Calculated properties

Task: estimate the DFT (r2SCAN) result for rhombohedral LaWN$_{3}$.
Answer: average atomic basin volume of lanthanum from Bader analysis 17.8 Å3, average atomic basin volume of tungsten from Bader analysis 9.7 Å3 and average atomic basin volume of nitrogen from Bader analysis 12.5 Å3

Task: estimate the DFT (r2SCAN) result for Mn$_{6}$FeZnN$_{2}$ in P4/mmm.
Answer: electron occupation of the 2p subshell per nitrogen atom 4.4 and N 2p-band center vs. E$_{F}$ (occupied states) -6.65 eV

Q: What does DFT (r2SCAN) give for Sr$_{2}$Pd$_{2}$Si in Fdd2?
A: The Pd NQCC (absolute value) is 223 MHz, the highest-frequency Pd NQR line is 61.4 MHz, the main component V$_{zz}$ of the EFG tensor at Si is 1.71 ×10²¹ V/m² and the η$_{Q}$(Si) is 0.91.

Q: What does DFT (r2SCAN) give for Th2Al7 in Pbam?
A: The CIELAB lightness L* is 88, the CIELAB a* is 0.00, the b* is 1 and the CIELAB chroma C* is 1.

Task: estimate the DFT (r2SCAN) result for Pd$_{2}$AuSb in P4/mmm.
Answer: E$_{f}$ -0.2 eV per atom

Q: What does DFT (r2SCAN) give for MoPt3 in P4/mmm?
A: The average Bader charge of Mo is 0.98 e and the average Bader charge of Pt is -0.33 e.

Q: What does DFT (r2SCAN) give for ZrRuGa$_{5}$ in P4/mmm?
A: The main component V$_{zz}$ of the EFG tensor at Zr is -4.25 ×10²¹ V/m², the η$_{Q}$(Zr) is 0.00, the Zr NQCC (absolute value) is 18.1 MHz, the highest-frequency Zr NQR line is 5.43 MHz, the main component V$_{zz}$ of the EFG tensor at Ru is 1.29 ×10²¹ V/m² and the η$_{Q}$(Ru) is 0.00.

Q: What does DFT (r2SCAN) give for Hf$_{8}$Pd$_{3}$Ag in P4/mmm?
A: The DOS at E$_{F}$ with SOC is 0.55 per eV per atom.

Task: estimate the DFT (r2SCAN) result for FeHC$_{5}$O$_{4}$ in C2/m.
Answer: bulk modulus B$_{0}$ 65 GPa

Q: What does DFT (r2SCAN) give for SrIrIn$_{2}$ in Cmcm?
A: The average volume per atom is 24 Å^3/atom.

Q: What does DFT (r2SCAN) give for Ti$_{3}$Al in I4/mmm?
A: The rigidity modulus is 65.9 GPa, the Young modulus is 165 GPa, the Poisson ratio is 0.25, the density ρ is 4.22 g/cm³, the bulk modulus (K) is 111 GPa and the universal anisotropy index (5G_V/G$_{R}$ + K$_{V}$/K$_{R}$ − 6) is 1.3.
When Ti3Al (P63/mmc) is measured, the shear modulus is 59 GPa, the Poisson's ratio is 0.31 (polycrystal, 298 K), the density is 4.3 g/cm³ (stoichiometric binary) and the bulk modulus is 113 GPa. When Ti3Al (phase not stated) is measured, the Young's modulus is 147.2 GPa (polycrystal, 298 K, powder metallurgy, single-phase, Ti-15.2Al, tensile test).

Q: What does DFT (r2SCAN) give for ZnRh2B in R3m, rhombohedral?
A: The E$_{f}$ is -0.4 eV per atom.

Q: What does r²SCAN+U shifted to the HSE06 gap give for Sr$_{2}$Ni$_{3}$F$_{10}$ in C2/m?
A: The E$_{onset}$ (direct absorption, α = 1/μm) is 6.30 eV, the computed blueshift of the absorption onset from the bandgap is 0.03 eV, the E$_{onset}$ (direct absorption, α = 10/μm) is 6.62 eV, the direct-transition absorption coefficient α(589 nm) is 0.00 per μm and the η$_{max}$ of an ideal 0.5 μm thick solar cell (direct transitions only) is 0.0 %.

Q: What does DFT (r2SCAN) give for Ni$_{2}$Si in Cmcm?
A: The Re(ε) at 633 nm is -6.8 and the absorptive part ε$_{2}$ of the complex permittivity for 633 nm light is 19.

Task: estimate the r²SCAN+U result for Ba$_{2}$Fe$_{6}$O$_{11}$ in Pnnm.
Answer: average atomic basin volume of barium from Bader analysis 25.0 Å3, average atomic basin volume of iron from Bader analysis 8.9 Å3 and average atomic basin volume of oxygen from Bader analysis 14.9 Å3

Q: What does DFT (r2SCAN) give for SrAg$_{8}$Ga$_{4}$ in I4/mmm?
A: The average Bader charge of Sr is 1.40 e, the average Bader charge of Ag is -0.21 e and the average Bader charge of Ga is 0.07 e.

Q: What does DFT (r2SCAN) give for Co$_{2}$MoGa in P4/mmm?
A: The resistivity × MFP, worst axis is 17.8 ×10⁻¹⁶ Ω m².

Q: What does DFT (r2SCAN) give for Ba$_{12}$RhAu$_{6}$ in R-3?
A: The elastic stiffness C15 is 2.1 GPa.

Q: What does DFT (r2SCAN) give for C$_{24}$H$_{26}$N$_{2}$O$_{18}$ in P-1?
A: The bandgap (r2SCAN, SOC not included) is 3.18 eV.

Q: What does r²SCAN+rVV10 shifted to the HSE06 gap give for Cs2CuI2Br4 in I4/mmm?
A: The static refractive index n(0) is 2.17, the high-frequency relative permittivity is 4.73, the refractive index at 589 nm is 2.53, the optical anisotropy Δn in the long-wavelength limit is 0.312, the birefringence Δn at 589 nm is 0.361 and the E$_{onset}$ (direct absorption, α = 1/μm) is 1.94 eV.

Q: What does DFT (r2SCAN) give for LaMgZn10 in Pmmm?
A: The plasma frequency is 5.00 eV, the root-mean-square Fermi velocity is 8.21 ×10⁵ m/s, the ρλ is 17.3 ×10⁻¹⁶ Ω m², the minimum unscreened plasma frequency is 3.89 eV, the Drude plasma energy (maximum over directions) is 6.20 eV and the ρ × λ (best axis) is 12.5 ×10⁻¹⁶ Ω m².

Q: What does DFT (r2SCAN) give for Hf6VAs2 in P-62m?
A: The volume-normalised absorption cross-section of a small spherical particle in water over 400–700 nm is 14 μm²/μm³ and the volume-normalised absorption cross-section of a small spherical particle in water over 700–1350 nm is 4.4 μm²/μm³.

Q: What does DFT (r2SCAN) give for Ti$_{2}$CrCoPt$_{2}$Al$_{2}$ in P-4m2?
A: The E$_{f}$ is -0.8 eV per atom.

Task: estimate the DFT (r2SCAN) result for Zr$_{7}$Sn in Fm-3m.
Answer: Im ε$_{inter}$ at ħω = 0.5 eV 114, Im ε$_{inter}$ at ħω = 0.75 eV 62, Im ε$_{inter}$ at ħω = 1 eV 33, Im ε$_{inter}$ at ħω = 1.25 eV 25, Im ε$_{inter}$ at ħω = 1.5 eV 24 and Im ε$_{inter}$ at ħω = 2 eV 16